Simulation summary

## CoSi<sub>2</sub> (R-3m), neutral Si self-interstitial (Si<sub>i</sub>), under -2.25% of biaxial strain in the (111) plane, 24-atom cell, Si-rich
GGA-PBEsol results
formation enthalpy: 2.54 eV

## Fe<sub>2</sub>AsI (P4mm), freestanding sheet, 4 layers
DFT-LDA results
density of electronic states g(E) within roughly 0.2 eV on either side of the Fermi level: 0.562 states/eV per atom
spin polarisation in the vicinity of the Fermi level: 4.37 %
largest atomic spin magnetic moment: 2.591 μ_B

## ordered W<sub>0.5</sub>Mo<sub>0.5</sub> (Ama2)
MS2 results
remark: doubtful: it includes the strain energy of another functional's geometry
formation energy: 0.12 eV/atom

## MgO, (001)-oriented surface, 17.0 Å film
GGA-PBE results
IP: 5.23 eV
experimental value: MgO (Fm-3m): ionisation energy = 6.7 eV (MIES)

## ordered MoS<sub>1.5</sub>Te<sub>0.5</sub> (P2<sub>1</sub>/m)
PBE+D3(BJ) results
volume: 19.1 A^3/atom

## FeMoSi<sub>2</sub> (P2<sub>1</sub>), (001)-oriented surface, 9.4 Å film
GGA-PBE results
net magnetic moment μ: 0.42 Bohr magnetons per atom

## Nb3CN2 (Immm), (010) surface, 4.4 Å film
GGA-PBEsol results
remark: doubtful: it includes the strain energy of another functional's geometry
surface energy per unit area: 1.45 J m-2

## CdCl<sub>2</sub>, neutral Cl monovacancy (V<sub>Cl</sub>) in a sheet, 36-atom cell
GGA-PBE results
remark: doubtful
electron affinity: 4.91 eV

## ordered Ge<sub>0.2</sub>Si<sub>0.8</sub>C (Cm)
GGA-PBEsol results
calculated widest DOS gap near the Fermi level E<sub>F</sub>: 1.322 eV
calculated energy separation between the highest filled and lowest empty states: 1.322 eV

## Ga<sub>2</sub>AlN<sub>3</sub> (Imm2), (010)-oriented surface, 4.7 Å film
GGA-PBEsol results
surface energy per unit area: 2.05 J m-2

## ordered GeS<sub>0.5</sub>Se<sub>0.5</sub> (P2<sub>1</sub>/m), freestanding sheet, 2 layers
HSE06@PBE results
calculated E<sub>gap</sub>: 1.58 eV
experimental value: bulk GeS0.5Se0.5 (alloy, Pnma): band gap = 1.38 eV (polarised absorption and photoreflectance)

## Au<sub>2</sub>InGa<sub>2</sub> (P6<sub>3</sub>/mmc), Cd-for-Ga substitution (Cd<sub>Ga</sub>), 25% Cd
DFT-LDA results
density of electronic states g(E) within roughly 0.4 eV on either side of the Fermi level: 0.354 states/eV per atom